Calculations on tetragonal VIr (+0.75% isotropic strain within the (001) plane) with PBEsol yield a DOS within ~0.2 eV of E<sub>F</sub> of 1.083 states/eV per atom, a ⟨v<sub>F</sub>⟩ of 4.380 10⁵ m/s, a strain energy per atom of 1.640 meV/atom and an average in-plane normal stress (+ tensile, − compressive) of 3.130 GPa. Calculations on hcp cobalt with PBEsol yield a lowest optical phonon frequency at Γ (imaginary shown as negative) of 161.6 1/cm. Calculations on triclinic Li<sub>2</sub>NiW<sub>2</sub>O<sub>8</sub> (space group P-1, No. 2) (+2% isotropic strain within the (010) plane) with mBJ yield a maximum local spin moment of 1.824 μB. Experimentally, Li2NiW2O8 (P-1) has an ordered moment of 1.8 μB (for Ni, at 1.5 K, by neutron diffraction, on a powder). Calculations on Hf2Cu (space group Fd-3m) with PBE yield a DOS within ~0.2 eV of E<sub>F</sub> of 0.837 states/eV per atom. With LDA, we obtain for tetragonal gallium(II) selenide (space group I4/mcm, No. 140) ([110] axis strained uniaxially by +2.4%) an atomic volume of 21.6 Å³/atom. Measurements on unstrained GaSe (P63/mmc) find a volume of 24.13 Å³/atom (diffraction). Calculations on monoclinic Pt<sub>3</sub>PdGe<sub>4</sub> (space group Pm, No. 6) with AM05 (remark: doubtful: it includes the strain energy of another functional's geometry) yield a formation energy from the elements of -0.51 eV per atom. With PBEsol, we obtain for rhombohedral ordered MgS<sub>0.6</sub>Se<sub>0.4</sub> (space group R3m, No. 160) a calculated lowest direct bandgap of 2.639 eV. With PBE, we obtain for orthorhombic ordered PbZr<sub>0.5</sub>Hf<sub>0.5</sub>O<sub>3</sub> (space group Pmm2, No. 25) a formation energy from the elements of -2.55 eV per atom. Calculations on trigonal GaAlBP<sub>3</sub> (space group P3m1, No. 156) with PET-MAD-S 1.6 (machine-learned potential) yield a Hill-averaged shear modulus G<sub>H</sub> of 63.69 GPa, an E<sub>VRH</sub> of 156.7 GPa, a single-crystal elastic constant C11 of 176.3 GPa, a single-crystal elastic constant C12 of 54.17 GPa, a single-crystal elastic constant C13 of 41.00 GPa and a single-crystal elastic constant C33 of 252.2 GPa. Calculations on cubic AlGe<sub>2</sub>TaO<sub>6</sub> (space group Fm-3m, No. 225) (2 GPa) with PET-MAD-S 1.6 (machine-learned potential) yield an atomic volume of 11.2 Å³/atom. With r2SCAN, we obtain for WSeTe (space group Pm) (-1% biaxial strain in the (001) plane) a calculated band-gap energy of 0.00 eV. With r2SCAN, we obtain for Cs2AuBiI6 (space group P4/mmm) a volumetric mass density of 5.274 g/cm^3, an average distance from each atom to its closest neighbor of 3.224 Å, a unit-cell edge length a of 6.015 Å, a unit-cell edge length c of 12.47 Å and a mean distance between the bismuth site and the 6 closest atoms of 3.032 Å. Calculations on rock-salt indium(III) arsenide (space group Fm-3m, No. 225) (under biaxial strain of +1.6% in the (111) plane, other dimensions fixed) with PBEsol yield a lowest optical phonon frequency at Γ (imaginary shown as negative) of 107.9 1/cm. With PBEsol, we obtain for trigonal ordered Sn<sub>0.5</sub>Si<sub>0.125</sub>Ge<sub>0.375</sub> (space group P3m1, No. 156) (+3% isotropic strain within the (0001) plane) a unit-cell edge length a of 4.414 Å, a unit-cell edge length c of 13.93 Å, a volumetric mass density of 5.091 g/cm^3, an average distance from each atom to its closest neighbor of 2.593 Å, a smallest first-neighbour distance of germanium of 2.466 Å and a longest Ge–X distance (X = first-shell neighbor) of 2.681 Å. With SCAN, we obtain for delta-WN (space group P-6m2) a DOS within ~0.2 eV of E<sub>F</sub> of 0.461 states/eV per atom and a ⟨v<sub>F</sub>⟩ of 7.732 10⁵ m/s. With SevenNet-0 (machine-learned potential), we obtain for cubic Si<sub>4</sub>C<sub>3</sub>Ge (space group P-43m, No. 215) a formation energy from the elements of 0.09 eV per atom. Calculations on trigonal copper antimony ditelluride (space group P3m1, No. 156) with LDA (remark: without LO-TO splitting) yield a highest optical phonon frequency at Γ of 211 1/cm. With PBE+U, we obtain for Rb2KCrF7 (space group P4/mbm) a magnetic moment per atom of 0.18 Bohr magnetons per atom. With LDA (VWN), we obtain for TiTaGe2 (space group R-3m) a calculated band-gap energy of 0.00 eV. With PBE, we obtain for monoclinic Pb<sub>4</sub>Sn<sub>3</sub>Te<sub>7</sub> (space group C2/m, No. 12) ([100] axis strained uniaxially by +3%) (remark: doubtful: the gap is so narrow that the bands may be inverted) an electron band mass of 0.13 m0. With RPBE, we obtain for trigonal Ga<sub>4</sub>Al<sub>2</sub>P<sub>3</sub>As<sub>3</sub> (space group P3m1, No. 156) (in the In<sub>4</sub>Al<sub>2</sub>P<sub>3</sub>As<sub>3</sub> lattice) (remark: doubtful: the gap is so narrow that the bands may be crossed or inverted) a calculated band-gap energy of 0.12 eV. Calculations on rhombohedral SrTiNi<sub>2</sub>Sb<sub>2</sub> (space group R3m, No. 160) with PBE yield a DOS within ~0.2 eV of E<sub>F</sub> of 0.273 states/eV per atom. Calculations on orthorhombic CdVCrO<sub>4</sub> (space group Cmcm, No. 63) with PBE+U yield a formation energy from the elements of -1.89 eV per atom. Calculations on monoclinic Zr<sub>4</sub>Nb<sub>2</sub>CN<sub>5</sub> (space group Pm, No. 6) (-1% isotropic strain within the (100) plane) with SevenNet-l3i5 (machine-learned potential) yield an atomic volume of 11.9 Å³/atom. Calculations on Ta2Zr3Al (space group R32) with PET-OMat-S (machine-learned potential) yield a single-crystal elastic constant C11 of 43.70 GPa, a single-crystal elastic constant C12 of 204.2 GPa, a single-crystal elastic constant C13 of 82.30 GPa, a single-crystal elastic constant C33 of 211.2 GPa and a single-crystal elastic constant C44 of 24.21 GPa. With MACE-MPA-0+D3(BJ) (machine-learned potential), we obtain for tetragonal Sr<sub>6</sub>PbSnO<sub>2</sub> (space group P4/mmm, No. 123) ([100] axis strained uniaxially by -2%) an atomic volume of 26.4 Å³/atom. Calculations on hexagonal Nd<sub>2</sub>CrAl<sub>3</sub> (space group P6<sub>3</sub>/mmc, No. 194) with PBE yield an atomic volume of 22.9 Å³/atom. Calculations on GaInN2 (space group P-6m2) with PBEsol yield an atomic volume of 13.1 Å³/atom. With SevenNet-l3i5+D3(BJ) (machine-learned potential), we obtain for tetragonal ordered Mg<sub>0.75</sub>Zn<sub>0.25</sub>O (space group P4/mmm, No. 123) an atomic volume of 9.5 Å³/atom. Calculations on trigonal selenium (space group P3<sub>1</sub>21, No. 152) with PET-OMat-S+D3(BJ) (machine-learned potential) (remark: without LO-TO splitting) yield a highest optical phonon frequency at Γ of 207 1/cm. When it is measured, the highest zone-centre phonon is 237 cm⁻¹ (Raman-active A1 mode). Calculations on In7P5As2 (space group Imm2) (Imm2 order with 43% unlike pairs) with PBE+D3 yield a formation energy from the elements of -0.25 eV per atom. Calculations on cubic MgAl<sub>2</sub> (space group Fd-3m, No. 227) (+0.75% isotropic strain within the (001) plane) with PBE yield an atomic volume of 19.1 Å³/atom.